Computed values

Compound  Symmetry  System  Theory  Volume per atom [A^3/atom]  measured
M'-yttrium tantalate  P2/c, monoclinic  ε_[010] = +1%, uniaxial  DFT-PBE  12.7  unstrained YTaO4 (P2/c): volume 12.22 Å³/atom (diffraction)